First-principles data

LDA predicts that MgSnPbBr6 (P312) (at 8 GPa) has an atomic volume of 26.0 Å³/atom.
LDA gives tungsten disulfide (WS2) (P6_3/mmc, #194) (+1.5% equibiaxial strain in (0001)) an energy difference ΔE with respect to the unstrained lattice of 7.109 meV atom⁻¹ and a mean in-plane normal stress in the tension-positive convention of 4.514 GPa.
PBE predicts that LuCo3Pt2Sb (R-3m, #166) has a maximum local spin moment of 1.420 Bohr magnetons.
PBEsol predicts that GeSi5 (C2/m, #12) (-1% strain applied along the [001] axis) has a distance from Ge to its farthest first-shell neighbor of 2.442 Å and an average transverse strain of 0.161 %.
PBEsol predicts that monoclinic InGaO3 (C2/m, #12) has an atomic volume of 11.8 Å³/atom. In the lab, InGaO3 (P63/mmc) shows a volume of 11.42 Å³/atom (diffraction).
BLYP+D3 predicts that PbMg2SeTe2 (Imm2) (+2% uniaxial strain along [010]) has an atomic volume of 35.3 Å³/atom.
SevenNet-0 (machine-learned potential) predicts that Pb2SnSe3 (P-3m1, #164) has a formation enthalpy of -0.53 eV per atom.
PBEsol predicts that NbCo (Pm-3m, #221) (+1% strain applied along the [111] axis) has a lattice parameter a of 3.037 Å, a crystal density of 9.001 g cm⁻³, an average nearest-neighbour interatomic distance of 2.622 Å, a shortest bond length from Nb to its first coordination sphere of 2.622 Å, a distance from Nb to its farthest first-shell neighbor of 2.654 Å and an average transverse strain of -0.382 %.
PBE0 gives CdSnS2 (R-3m, #166) a calculated E_gap of 1.28 eV.
LDA (VWN) predicts that scandium tantalate (ScTaO4) (P-4m2, #115) has a reciprocal of the direction-averaged inverse hole effective mass of 1.214 m_0.
PBEsol predicts that Y2Sc2InN5 (R3m) (+1.5% biaxial strain in the (0001) plane, other dimensions held) has an average nearest-neighbour interatomic distance of 2.336 Å, a shortest bond length from N to its first coordination sphere of 2.275 Å and a distance from N to its farthest first-shell neighbor of 2.424 Å.
PET-OMat-S (machine-learned potential) predicts that Mg6AgSb (Amm2, #38) has a G_Hill of 10.11 GPa, a VRH-averaged elastic modulus E of 27.75 GPa, a Poisson's ratio (Hill) of 0.373, a polycrystalline P-wave velocity of 3.774 km s⁻¹, a polycrystalline shear wave velocity of 1.699 km s⁻¹ and a ΘD (elastic) of 202.8 K.
HSE06 predicts that a sheet of MnBi2Te4 has a CBM depth below vacuum of 3.77 eV.
r2SCAN predicts that ordered ZnS0.4Se0.6 (I-4m2, #119) has a calculated direct gap Eg,dir of 1.969 eV. When ZnS0.4Se0.6 (alloy, F-43m) is measured, the band gap is 2.83 eV (film, optical transmittance).
PET-OMat-S (machine-learned potential) predicts that VCr3Si4 (R3, #146) has a G_Hill of 103.6 GPa, a VRH-averaged elastic modulus E of 260.1 GPa, an elastic stiffness c11 of 314.0 GPa, an elastic stiffness c12 of 107.8 GPa, an elastic stiffness c13 of 108.4 GPa and an elastic stiffness c33 of 321.0 GPa.
rev-vdW-DF2 predicts that SrCaAsI (Pmm2, #25) has a reciprocal of the direction-averaged inverse hole effective mass of 0.859 m_0.